Calculated properties

Formula, Symmetry, System, experiment, Theory, Result
triuranium silicide, Cmcm, -, -, PBE, net spin moment 0.00 μB per atom
kyawthuite (BiSbO4), C2/c, -, -, r2SCAN+rVV10, crystal density 8.48 g/cm^3; ΔE vs. competing phases -81 meV/atom; cohesive energy Ec 4.38 eV/atom
Mn5Ti3O12, P1, -, -, r2SCAN+U, net spin moment 0.00 μB per atom
Cs4PTe, P-3m1, -, -, PBE, formation enthalpy -0.62 eV/atom
sodium orthovanadate, P63mc, start: r²SCAN, -, GW (G₀W₀@r2SCAN), computed bandgap energy 6.71 eV
BiBeCl5, Cmcm, -, -, r2SCAN+rVV10, mean atomic volume 27.0 A^3/atom
EuTa2O6, P-31m, -, EuTa2O6 (Pmmm): volume 13.02 Å³/atom (diffraction), PBE, mean atomic volume 14.4 A^3/atom
RbGeH3, P21/m, -, -, G0W0 with the Bethe-Salpeter equation (from r2SCAN), lowest direct exciton energy (G0W0+BSE) 3.95 eV; computed exciton binding energy Eb accounted for in the optical band gap 0.61 eV
Ca4AgPSe2, Cmmm, -, -, r2SCAN, formation enthalpy -1.53 eV/atom
CoGeAs, P21/c, -, -, r2SCAN, formation enthalpy -0.11 eV/atom
RbNaPbF6, P312, -, -, r2SCAN, crystal density 4.06 g/cm^3; ΔE vs. competing phases 20 meV/atom; cohesive energy Ec 3.69 eV/atom
Tl4SnSe3S, Cc, -, -, HSE06, computed bandgap energy 1.77 eV
Be2AlVO6, P-1, -, -, r2SCAN+U, mean atomic volume 8.4 A^3/atom
BeF2, I-43m, -, volume 17.24 Å³/atom (diffraction), r2SCAN, mean atomic volume 16.0 A^3/atom
ScFe4P2, P42/mnm, -, -, PBE, formation enthalpy -0.72 eV/atom
KLaPtO3, Pmmn, -, -, r2SCAN, computed bandgap energy 0.73 eV